First-principles data

compound	symmetry	case	theory	remark	result	measured
MgSc3Au2	No. 123	(101) surface plane, 13.0 Å thin film	r²SCAN+SOC	-	computed band gap 0.00 eV	-
Ta2NbWC2	P3m1	-	DFT-LDA	doubtful: it includes the strain energy of another functional's geometry	heat of formation -0.46 eV/atom	-
SrSc2O4 (strontium scandate)	No. 227	neutral Va_Sr defect, calculated in a cell of 56 atoms	DFT-LDA	-	total magnetic moment per cell 2 Bohr magnetons; largest atomic spin magnetic moment 0.280 Bohr magnetons	-
MgHfSn2	R-3m	(10-10) surface, 8.6 Å film	AM05	-	electronic density of states near the Fermi level (within about 0.2 eV) 0.447 states/eV per atom	-
AgAl5	No. 123	Ga_Al defect (site 1 of 3), 1 of 20 replaced	GGA-PBEsol	-	electronic density of states near the Fermi level (within about 0.4 eV) 0.370 states/eV per atom	-
Ca2PdZn4Si3	P-4m2	Ga substituting for Zn (site 3 of 3), 1 in 12	HSE	-	ΔE_sub -0.36 eV	-
TiVO4	-	slab model of the (010) surface, ~8 Å thick ({100} of the parent tetragonal lattice)	r²SCAN	-	largest atomic spin magnetic moment 0.835 Bohr magnetons	-
CoCu8	No. 139	(101) surface plane, 9.7 Å thin film	GGA-PBEsol	-	net magnetization 0.14 μB per atom	-
Ba4Rh2AgAuN2	I4/mmm	-	mBEEF	-	heat of formation -0.63 eV/atom	-
Pd3Pb	No. 166	-	r²SCAN	-	cell volume per atom 17.0 Å³ per atom	Pd3Pb (Pm-3m): volume 16.16 Å³/atom (diffraction)
Zr4N	Cmce	(110) surface, 8.4 Å film	r²SCAN	-	mean NN distance 2.194 Å; extent of the slab's atomic coordinates along the surface normal 6.886 Å; minimum nearest-neighbour distance 2.069 Å	-
BaO (barium oxide)	-	slab model of the (10-10) surface, ~8 Å thick, outermost Ba replaced by Pb	HISS+SOC	doubtful: the step to a band edge, which was taken from another method's bands, may not hold here	computed band gap 2.60 eV	-